Calculated properties

BaZrN2 (No. 129) by QSGW with the vertex → vertex-corrected QSGW band gap 2.56 eV, smallest direct gap in vertex-corrected quasiparticle self-consistent GW 2.63 eV; vs observed: band gap 1.97 eV (polycrystal, optical absorption edge), smallest direct gap 1.99 eV (298 K, diffuse reflectance)
Ag2HgSnTe2S2 (No. 5) by QSGW with the vertex → vertex-corrected QSGW band gap 0.81 eV, smallest direct gap in vertex-corrected quasiparticle self-consistent GW 0.84 eV
tetragonal thallium monoselenide (No. 140) by QSGW with the vertex → vertex-corrected QSGW band gap 0.76 eV, smallest direct gap in vertex-corrected quasiparticle self-consistent GW 1.46 eV; vs observed: band gap 0.74 eV (298 K), smallest direct gap 0.99 eV (in the basal plane, polarised optical measurement)
spinel Y2CdSe4 (Fd-3m) by QSGW with the vertex → vertex-corrected QSGW band gap 2.24 eV, smallest direct gap in vertex-corrected quasiparticle self-consistent GW 2.24 eV
Hg2Ge2AsP3 (No. 5) by QSGW with the vertex → vertex-corrected QSGW band gap 0.52 eV, smallest direct gap in vertex-corrected quasiparticle self-consistent GW 0.52 eV
rutile tin dioxide (No. 136) by QSGW with the vertex → vertex-corrected QSGW band gap 4.17 eV, smallest direct gap in vertex-corrected quasiparticle self-consistent GW 4.17 eV; vs observed: band gap 3.8 eV (rutile, powder, UV-vis-NIR diffuse reflectance), band gap 3.6 eV (n-type)
zircon-type ZrSiO4 by QSGW with the vertex → vertex-corrected QSGW band gap 8.16 eV, smallest direct gap in vertex-corrected quasiparticle self-consistent GW 8.47 eV; vs observed: band gap 6.5 eV (body-centred tetragonal, approximate experimental value)
strontium oxide (No. 221) by QSGW with the vertex → vertex-corrected QSGW band gap 5.94 eV, smallest direct gap in vertex-corrected quasiparticle self-consistent GW 5.99 eV; vs observed: SrO (Fm-3m): band gap 5.7 eV; SrO (NaCl structure, Fm-3m): smallest direct gap 5.79 eV (2 K, at X)